First-principles data

crystal & symmetry & case & measured & method & remark & result \\
\hline
jalpaite Ag3CuS2 & - & - & a = 8.633, c = 11.743 Å (jalpaite) & optB86b-vdW & - & length of lattice vector a 8.276 angstrom; lattice parameter c 12.429 angstrom \\
rhombohedral B6O & R-3m, #166 & - & - & MS2 & - & theoretical lowest direct bandgap 2.39 eV \\
heazlewoodite (Ni3S2) & - & - & - & revPBE+D3 & D3 may have made this false & longitudinal sound speed 5.90 km s⁻¹; vT 3.08 km s⁻¹; T_Debye 436 K \\
CsCl-type TlBr & Pm-3m, #221 & - & band gap 2.68 eV (CsCl type, indirect) & HSEsol & - & theoretical band gap 2.30 eV \\
Cu3Au-type PtCu3 & - & - & formation enthalpy -43.2 kJ/mol & LDA & - & formation enthalpy -0.13 eV per atom \\
hexagonal YAlO3 & P6_3/mmc, #194 & - & volume 12.34 Å³/atom (diffraction) & PBE & - & volume 12.0 Å³ per atom \\
D022 VAl3 & I4/mmm, #139 & - & - & PBE & - & magnetic moment 0.00 μ_B/atom \\
cubic KOs2O6 & Fd-3m, #227 & - & volume 14.25 Å³/atom (diffraction) & revTPSS & - & volume 14.6 Å³ per atom \\
huanzalaite (MgWO4) & - & - & bulk modulus 160 GPa (wolframite, powder, high-pressure x-ray diffraction) & PET-OMat, Reuss's bound at 300 K, on a structure that the potential relaxed and DFT didn't & - & bulk modulus K 126 GPa \\
orthorhombic RbCuZrSe3 & Cmcm, #63 & at the r2SCAN+rVV10 geometry & band gap 0.95 eV (diffuse reflectance) & an optimally tuned hybrid with spin-orbit coupling & - & theoretical lowest direct bandgap 1.24 eV \\
ε-Cu3Sn & Cmcm & - & a = 5.519, b = 47.768, c = 4.332 Å (293 K, diffraction, on the paper's own axes) & PBEsol & - & length of lattice vector a 5.442 angstrom; lattice parameter b 47.609 angstrom; lattice parameter c 4.268 angstrom \\
cubic Cu3N & Pm-3m, #221 & - & - & r²SCAN-L & the highest polar mode's & zone-centre transverse optical phonon frequency 640 1/cm \\
ceria (CeO2) & Fm-3m, #225 & using the r²SCAN-relaxed structure & band gap 3.2 eV (fluorite, single crystal, UV-visible absorption) & HISS & - & theoretical band gap 4.16 eV \\
Ca3Al2Si3O12 & Ia-3d & on the r2SCAN+rVV10 structure & - & r2SCAN & - & ion-clamped dielectric constant 3.06 \\
cubic ZrW2O8 & P2_13, #198 & - & C44 29.4 GPa (0 K, resonant ultrasound) & PBE+D3 & D3 may have made this false & second-order elastic constant C33 140 GPa; second-order elastic constant C44 25.8 GPa; second-order elastic constant C66 25.8 GPa \\
rock salt LaS & Fm-3m, #225 & - & - & r²SCAN+D3 & the same as its TO mode, since it is a metal in this method & long-wavelength LO phonon frequency ωLO 265 1/cm \\
cubic TiBr4 & Pa-3, #205 & - & formation enthalpy -619.6 kJ/mol, or -1.284 eV/atom (298 K) & vdW-DF3-opt2 & - & formation enthalpy -1.18 eV per atom \\
full-Heusler Ni2TiIn & - & - & - & optB86b-vdW & - & magnetic moment 0.00 μ_B/atom \\
trigonal CaMg2Bi2 & P-3m1, #164 & - & volume 29.76 Å³/atom (diffraction) & r²SCAN+D4 & - & volume 29.8 Å³ per atom \\
cubic EuTiO3 & - & - & - & BEEF-vdW & - & local spin moment on Eu 6.70 μ_B \\
orthorhombic ZrGeTe4 & Cmc2_1, #36 & - & volume 29.04 Å³/atom (150 K, diffraction) & PBE+D3 & - & volume 28.3 Å³ per atom \\
1T-PtS2 & - & - & - & r²SCAN+D3 & the highest of several in any direction & long-wavelength LO phonon frequency ωLO 329 1/cm \\
epsilon-CoSi & - & - & C44 118.5 GPa (single crystal, 6.5 K, sound velocities) & revTPSS & - & second-order elastic constant C33 430 GPa; second-order elastic constant C44 134 GPa; second-order elastic constant C66 134 GPa \\
LiFePO4 & Pnma & - & ordered moment 4.09 μB (for Fe) & r²SCANh & - & local spin moment on Fe 3.44 μ_B \\
monoclinic Ba2ZnSi2O7 & C2/c, #15 & - & - & r²SCANh & of the electrons alone, at long wavelengths & index of refraction 1.70; n_max − n_min 0.0226 \\
rock salt MgO & - & - & zone-centre TO phonon 400 cm⁻¹ (NaCl type, infrared reflectivity oscillator fit) & BEEF-vdW & - & zone-centre transverse optical phonon frequency 363 1/cm \\
monoclinic Ba6SbB3S12 & P2_1/c, #14 & at the r2SCAN+rVV10 geometry & - & HISS & - & theoretical band gap 3.71 eV \\
cubic perovskite KMnF3 & Pm-3m, #221 & - & - & rev-vdW-DF2 & - & formation enthalpy -2.68 eV per atom \\
pyrope garnet Mg3Al2Si3O12 & - & - & - & LDA & - & NAC-corrected ω_max at Γ 1063 1/cm \\
hexagonal Re2C & P6_3/mmc, #194 & - & - & BEEF-vdW & - & formation enthalpy -0.03 eV per atom \\
kagome Fe3Sn2 & - & - & a = 5.344, c = 19.845 Å (rhombohedral) & HSEsol & - & length of lattice vector a 5.319 angstrom; lattice parameter c 20.281 angstrom \\
orthorhombic Ba3Dy2P4S16 & Pbcn, #60 & - & a = 19.112, b = 10.265, c = 12.602 Å (293 K, diffraction, on the paper's own axes) & B3LYP & - & length of lattice vector a 19.778 angstrom; lattice parameter b 10.585 angstrom; lattice parameter c 12.972 angstrom \\